Calculated properties

Crystal; Space group; System; Method; Result; experimental value
strontium lanthanum tin oxide SrLa2SnO6; R-3, no. 148; -; hybrid DFT (HSE06); "unit cell dimension a 6.117 Å; c lattice constant 14.53 Å; ρ 6.141 g/cc; mean nearest-neighbour distance 2.174 Å"; -
orthorhombic zinc silicon nitride; -; -; hybrid DFT (HSE06); "unit cell dimension a 5.240 Å; b lattice parameter 6.268 Å; c lattice constant 5.022 Å; ρ 4.892 g/cc; mean nearest-neighbour distance 1.812 Å; d_min(Si–first shell) 1.732 Å"; a = 5.246, b = 6.28, c = 5.022 Å (powder XRD, on the paper's own axes)
gold copper aluminum telluride Au2CuAlTe4; Aem2, no. 39; at 1 GPa; DFT (r2SCAN); "unit cell dimension a 8.605 Å; b lattice parameter 8.574 Å; c lattice constant 12.20 Å; ρ 7.340 g/cc; mean nearest-neighbour distance 2.599 Å; d_min(Cu–first shell) 2.538 Å"; -
BC2V6; R-3; -; DFT (r2SCAN); "unit cell dimension a 5.018 Å; c lattice constant 13.60 Å; ρ 5.719 g/cc; mean nearest-neighbour distance 2.033 Å; d_min(B–first shell) 2.071 Å; largest B–ligand distance in the first coordination shell 2.071 Å"; -
Fe6Cu3PdNi2 intermetallic; P4/mmm, no. 123; -; DFT (PBEsol); "unit cell dimension a 2.528 Å; c lattice constant 21.58 Å; ρ 9.025 g/cc; mean nearest-neighbour distance 2.503 Å; d_min(Ni–first shell) 2.477 Å; largest Ni–ligand distance in the first coordination shell 2.528 Å"; -
NiRu3Co2 intermetallic; Amm2, no. 38; +1.5% biaxial strain in the (100) plane; DFT (r2SCAN); "unit cell dimension a 4.106 Å; b lattice parameter 2.669 Å; c lattice constant 13.70 Å; ρ 10.61 g/cc; mean nearest-neighbour distance 2.551 Å; d_min(Ru–first shell) 2.547 Å"; -
plutonium(III) oxysulfide; P-3m1, no. 164; +1.6% uniaxial strain along [0001]; DFT (PBEsol); "unit cell dimension a 3.795 Å; c lattice constant 6.646 Å; ρ 11.06 g/cc; mean nearest-neighbour distance 2.398 Å; d_min(S–first shell) 2.853 Å; largest S–ligand distance in the first coordination shell 2.853 Å"; "Pu2O2S (A-type rare earth oxide, P-3m1): a = 3.927, c = 6.768 Å; unstrained Pu2O2S (P-3m1): density 9.95 g/cm³ (X-ray)"
IrAsTe; Pca21, no. 29; -1.5% uniaxial strain along [010]; hybrid DFT (HSE06); "unit cell dimension a 6.182 Å; b lattice parameter 6.081 Å; c lattice constant 6.183 Å; ρ 11.28 g/cc; mean nearest-neighbour distance 2.511 Å; d_min(Te–first shell) 2.589 Å"; unstrained IrAsTe (pyrite type, Pa-3): density 11.19 g/cm³ (298 K, X-ray density)
Nb3Ir intermetallic; Pm-3n, no. 223; -; DFT (r2SCAN); "unit cell dimension a 5.147 Å; ρ 11.47 g/cc; mean nearest-neighbour distance 2.649 Å; d_min(Ir–first shell) 2.877 Å; largest Ir–ligand distance in the first coordination shell 2.877 Å"; a = 5.135 Å (A15), density 11.52 g/cm³
Sn6SSe4Te; Cm, no. 8; at 4.5 GPa; DFT (r2SCAN); "unit cell dimension a 21.77 Å; b lattice parameter 4.178 Å; c lattice constant 7.179 Å; ρ 6.414 g/cc; mean nearest-neighbour distance 2.910 Å; average Sn-site bond length (6 nearest neighbors) 2.951 Å"; -
Pd2MnGa; Fm-3m; at 10 GPa; DFT (PBEsol); "unit cell dimension a 5.994 Å; ρ 10.41 g/cc; mean nearest-neighbour distance 2.595 Å; d_min(Mn–first shell) 2.595 Å; largest Mn–ligand distance in the first coordination shell 2.595 Å; relative volume change -5.016 %"; Pd2MnGa (Fm-3m) at ambient pressure: a = 6.164 Å (130 K, powder X-ray diffraction)
iron tin germanide Fe3SnGe; R-3m, no. 166; spins parallel; DFT (PBEsol); "unit cell dimension a 5.022 Å; c lattice constant 19.79 Å; ρ 8.269 g/cc; mean nearest-neighbour distance 2.508 Å"; -
CrPt4Ni3 intermetallic; I4/mmm, no. 139; -; DFT (PBEsol); "unit cell dimension a 3.787 Å; c lattice constant 14.47 Å; ρ 16.14 g/cc; mean nearest-neighbour distance 2.608 Å; d_min(Ni–first shell) 2.607 Å; largest Ni–ligand distance in the first coordination shell 2.678 Å"; -
lanthanum platinum gallium nitride LaPtGaN; P4/nmm, no. 129; -; DFT (r2SCAN); "unit cell dimension a 3.972 Å; c lattice constant 8.948 Å; ρ 9.825 g/cc; mean nearest-neighbour distance 2.173 Å; d_min(Ga–first shell) 1.934 Å; largest Ga–ligand distance in the first coordination shell 1.934 Å"; -
magnesium scandium oxide Mg2Sc6O; Fm-3m, no. 225; at 1.5 GPa; DFT (r2SCAN); "unit cell dimension a 9.030 Å; ρ 3.016 g/cc; mean nearest-neighbour distance 2.434 Å; d_min(Mg–first shell) 3.193 Å; largest Mg–ligand distance in the first coordination shell 3.193 Å; relative volume change -2.173 %"; -
dizirconium silicide; I4/mcm, no. 140; -1.2% uniaxial strain along [110]; DFT (r2SCAN); "unit cell dimension a 6.602 Å; c lattice constant 5.307 Å; ρ 6.046 g/cc; mean nearest-neighbour distance 2.765 Å; d_min(Zr–first shell) 2.810 Å; largest Zr–ligand distance in the first coordination shell 3.544 Å"; "unstrained Zr2Si (C16, I4/mcm): density 6 g/cm³; unstrained Zr2Si (CuAl2 type (C16), I4/mcm): a = 6.612, c = 5.294 Å (X-ray diffraction)"